First-principles data

Ca2Pd2Ag (C2/c)
functional: PBEsol
compression modulus: 66 GPa

Pb6CdS7 (I4/mmm), +0.5% biaxial strain in the (001) plane
functional: HSE06
calculated energy gap: 1.3 eV

CdMg2ZnTe4 (Pmm2)
functional: PET-OMat-S (machine-learned potential)
arithmetic mean of the Voigt and Reuss shear moduli: 14.30 GPa
Young's modulus E in the Hill approximation: 37.84 GPa
Poisson's ratio (Voigt–Reuss–Hill average): 0.324
isotropic aggregate VP: 3.474 km s⁻¹
speed of sound (shear waves, polycrystal): 1.774 km s⁻¹
θD from the mean sound velocity: 183.3 K

TiY4P5 (I4/m)
functional: vdW-DF2
DOS within ~0.2 eV of EF: 0.326 states/eV per atom

SrGe2Te3 (P-3m1)
functional: r²SCAN
hole effective mass (harmonic mean over directions): 0.390 m0
arithmetic mean of the Voigt and Reuss shear moduli: 32.09 GPa
Young's modulus E in the Hill approximation: 77.72 GPa
elastic stiffness constant C11: 82.76 GPa
elastic stiffness constant C12: 16.09 GPa

CoPt2W (Cmcm), external pressure of 6 GPa
functional: r2SCAN+rVV10
remark: doubtful
atomic volume: 14 A^3/atom

Ni3CuAl2 (P3m1)
functional: r²SCAN
compression modulus: 164 GPa

Al4Ru5W (P4/mmm)
functional: LAK
DOS within ~0.2 eV of EF: 0.678 states/eV per atom

Ba2IrHgN (P4/mmm)
functional: MACE-MPA-0 (machine-learned potential)
lowest optical-branch frequency at the BZ center (negative for an imaginary mode): 14.70 cm-1

Zr6CuSn (Pm-3)
functional: SevenNet-l3i5 (machine-learned potential)
atomic volume: 21 A^3/atom

V3NiN (Pm-3m)
functional: PBEsol+DMFT
calculated energy gap: 0.0 eV

FeCo2Pb (Fm-3m)
functional: SCAN
remark: doubtful: it includes the strain energy of another functional's geometry
formation energy: 0.2 eV per atom

Mo4Mn5CrNi2 (C2/m)
functional: r²SCAN
ρ: 9.423 g/cm^3
average nearest-neighbour interatomic distance: 2.446 Å
unit-cell parameter a: 7.980 Å
unit cell dimension b: 4.617 Å
c-axis length: 8.360 Å
β angle of the conventional unit cell: 108.7 degrees

WScN3 (R3c)
functional: PBEsol
atomic volume: 11 A^3/atom

GaMg2 (P-62c), external pressure of 8 GPa
functional: OFR2
atomic volume: 17 A^3/atom
measured: GaMg2 (P-62c) at ambient pressure: volume 20.15 Å³/atom (diffraction)

Mo3TiS2Te6 (P3m1)
functional: HSE06
calculated energy gap: 0.0 eV